Calculated properties

## GaAl2N2P (P3m1), (11-20) surface, 5.0 Å film
DFT (r2SCAN) results
electron affinity: 4.05 eV

## rock-salt zinc oxide, Rh at the Zn position (Rh_Zn), substituted fraction x = 1/16
MS0 results
substitution energy: 2.73 eV

## trigonal Sn2Si9C (P3m1, trigonal), neutral Sn vacancy (V_Sn) (next to 4 Si), 36-atom simulation cell, with respect to the elemental phases
PET-OMAD-S (machine-learned potential) results
defect formation energy: 1.10 eV

## orthorhombic Mg6Pd5Sn (Immm, orthorhombic), (010)-oriented surface, film thickness 10.0 Å
optPBE-vdW results
density of states within about 0.2 eV of the Fermi level: 0.369 states/eV per atom

## monoclinic Al5P3As2 (Cm, monoclinic), (010)-oriented surface, film thickness 3.9 Å
mBEEF results
remark: doubtful: it includes the strain energy of another functional's geometry
surface energy: 0.72 J/m2

## Li2CuSn2, (001) thin film, ~10 Å thick
hybrid DFT (HSE06) results
density of states within about 0.2 eV of the Fermi level: 0.436 states/eV per atom

## trigonal scandium(III) sulfide (Sc2S3) (P-3m1, trigonal)
evGW0@r²SCAN results
computed smallest direct gap: 4.222 eV
expt.: Sc2S3 (Fddd): band gap 2.53 eV (powder, diffuse reflection spectroscopy)

## B2PSb (R3m)
DFT (r2SCAN) results
lattice constant a: 3.469 Å
lattice constant c: 17.08 Å
density: 4.880 g/cm³
mean distance to the nearest neighbour: 2.033 Å
shortest distance between two atoms: 1.929 Å

## orthorhombic Cd3HgSe4 (Pmn2_1, orthorhombic), (010)-oriented surface, film thickness 14.9 Å
HISS results
electron affinity: 4.57 eV

## monoclinic Li2CuRhO4 (P2/m, monoclinic), neutral Li-on-Rh antisite defect (Li_Rh), 32-atom simulation cell, with respect to the elemental phases
r²SCAN+D3(BJ) results
defect formation energy: -0.84 eV

## hexagonal GdCd2 (P6/mmm, hexagonal), Lu at the Gd position (Lu_Gd), 25% Lu doping
DFT-PBEsol results
lattice constant a: 4.900 Å
lattice constant c: 3.359 Å
mean distance from the doped site to its 14 nearest neighbours: 3.292 Å
change in volume per atom: -1.212 %

## cubic RuCoAl (F-43m, cubic), neutral Al-on-Ru antisite defect (Al_Ru), 24-site supercell
DFT (r2SCAN) results
density of states within about 0.4 eV of the Fermi level: 0.649 states/eV per atom
spin polarisation near the Fermi level: -36.99 %
net spin moment of the cell: 18.81 μB
largest spin moment on one atom: 1.949 μB

## tetragonal Zr2PdAu3 (P4mm, tetragonal), Cd at the Pd position (Cd_Pd), substituted fraction x = 1/4
DFT (r2SCAN) results
substitution energy: 1.72 eV

## orthorhombic AgHg2InSe4 (Ama2, orthorhombic)
PET-OMat-S (machine-learned potential) results
energy of formation: -0.31 eV/atom

## trigonal In8N5As3 (P3m1, trigonal), neutral In vacancy (V_In) (site 7 of 8), 48-site supercell
v2-sregTM results
remark: doubtful
density of states within about 0.4 eV of the Fermi level: 0.180 states/eV per atom

## trigonal W2Al (P-3m1, trigonal), (11-20)-oriented surface, film thickness 8.9 Å
SevenNet-l3i5 (machine-learned potential) results
surface energy: 2.71 J/m2

## Ti2Rh3, (001) thin film, ~8 Å thick
HISS results
density of states within about 0.2 eV of the Fermi level: 0.753 states/eV per atom

## tetragonal Hf8Al (I4/mmm, tetragonal), (001)-oriented surface, film thickness 6.4 Å
MS-PBEl results
remark: doubtful: it includes the strain energy of another functional's geometry
surface energy: 1.76 J/m2

## tetragonal Mg5ZnO6 (P4/mmm, tetragonal), Au at the Zn position (Au_Zn), substituted fraction x = 1/4
DFT (r2SCAN) results
remark: doubtful: the cell may not be fully relaxed
computed widest gap near the Fermi level: 1.017 eV

## monoclinic W2O3I4 (C2/m, monoclinic), nanosheet, 1L nanosheet
rVV10 results
cleavage energy: 0.33 J/m2

## MgV2O5 (Cmcm), Cd substituting for V, 12.5% Cd
hybrid DFT (HSE06) results
remark: doubtful
computed widest gap near the Fermi level: 1.420 eV

## NiAg3In6 (P3m1), neutral In vacancy (next to 5 Ag and 6 In), 30-atom cell, from the pure elements
DFT (r2SCAN) results
remark: doubtful
defect formation energy: 0.44 eV

## rhombohedral Ga3Al4P6Sb (R3m, rhombohedral), neutral Sb-on-P antisite defect (Sb_P) (site 4 of 6), 42-site supercell
DFT-PBEsol results
density of states within about 0.4 eV of the Fermi level: 0.070 states/eV per atom

## monoclinic copper(III) fluoride (CuF3) (C2/m, monoclinic), nanosheet, 1L nanosheet
HISS results
net moment: 0.50 μB/atom